Computed values

crystal, symmetry, case, functional, remark, result, measured
cubic Mn3Ga, #225, -, GGA-PBEsol, not the ground state, density of states within about 0.2 eV of the Fermi level 1.387 states/eV per atom; mean Fermi velocity 1.530 10⁵ m/s; spin polarisation near the Fermi level 29.55 %; largest spin moment on one atom 1.172 μB, "Mn3Ga (D0_22, I4/mmm): ordered moment = 3.29 μB (for Mn, 2b site, total magnitude, tilted 21 deg from c-axis, neutron diffraction)"
monoclinic C7H3IN4, #4, at 4.5 GPa, r2SCAN+D3(BJ), -, lowest optical phonon at the zone centre (negative if imaginary) 44.09 cm⁻¹, -
CdAuF5, P-1, -0.75% biaxial strain in the (001) plane, GGA-PBEsol, -, "hole mass (harmonic mean over directions) 1.949 m_e; energy relative to the unstrained cell 0.378 meV/atom; mean in-plane stress, positive in tension -0.489 GPa", -
monoclinic C10H8Br2Fe, #4, at 1 GPa, PET-OMat-S+D3(BJ) (machine-learned potential), without LO-TO splitting, highest zone-center phonon 3202 cm-1, "C10H8Br2Fe (P21) at ambient pressure: highest zone-centre phonon = 3110 cm⁻¹ (powder, 295 K, FTIR in KBr pellet)"